Computed values

Formula	Symmetry	System	Functional	Remark	Result	experiment
hexagonal MoReSe4	P-6m2	at a pressure of 3 GPa	MS2	-	mean density of states in a window of roughly ±0.2 eV centred on EF 0.516 states/eV per atom	-
hexagonal MnSb	-	-	r2SCAN	-	mean density of states in a window of roughly ±0.2 eV centred on EF 0.407 states/eV per atom; spin polarisation of the electronic states near the Fermi level 5.89 %; largest single-site spin moment (m_max) 3.660 μ_B	ordered moment = 3.3 μB (powder, for Mn, 293 K, form factor extrapolated to H = 0, neutron diffraction)
C14 Laves phase NbFe2	P63/mmc	under biaxial strain of -1.5% in the (0001) plane	TPSS	doubtful	mean density of states in a window of roughly ±0.4 eV centred on EF 1.146 states/eV per atom; spin polarisation of the electronic states near the Fermi level 7.22 %; largest single-site spin moment (m_max) 1.375 μ_B	-
alpha-LiGaO2	-	-1% strain applied along the [0001] axis	PBEsol	-	computed band-gap energy 3.98 eV	unstrained LiGaO2 (Pna21): band gap = 5.2 eV
trigonal CdZnSe2	P3m1	-3% strain applied along the [1-100] axis	HSE06@PBE	-	computed smallest valence-to-conduction band gap at the same k-point 1.538 eV	unstrained CdZnSe2 (alloy, F-43m): band gap = 2.1 eV (experimental value quoted from Adachi's 2009 compilation)
trigonal VMo2N3	P-3m1	-	PBEsol	-	enthalpy of formation -0.87 eV/atom	-
PtNiSi2	Pmc21	+2.4% uniaxial strain along [010]	r2SCAN	-	cell parameter a 3.416 Å; b-axis lattice constant 5.951 Å; unit-cell parameter c 5.346 Å; density 9.471 g/cm^3; avg. NN distance rNN 2.327 Å; minimum distance from Si to its nearest neighbors 2.305 Å	-
trigonal Ge2Au2Te5	P3m1	14% unlike-species pairs, P3m1 ordering	PBE	doubtful: it includes the strain energy of another functional's geometry	configurational energy relative to the ordered P-3m1 structure containing 29% unlike pairs -13.52 meV atom⁻¹	-